Computed values

[DFT (LDA)] D022 TaAl3 [I4/mmm], -2% uniaxial strain along [110]: atomic volume = 14.9 Å^3/atom; vs experiment: unstrained TaAl3 (I4/mmm): volume 15.75 Å³/atom (293 K, diffraction)
[DFT-PBE] BaGeO3 [Amm2]: calculated band gap Eg = 0.76 eV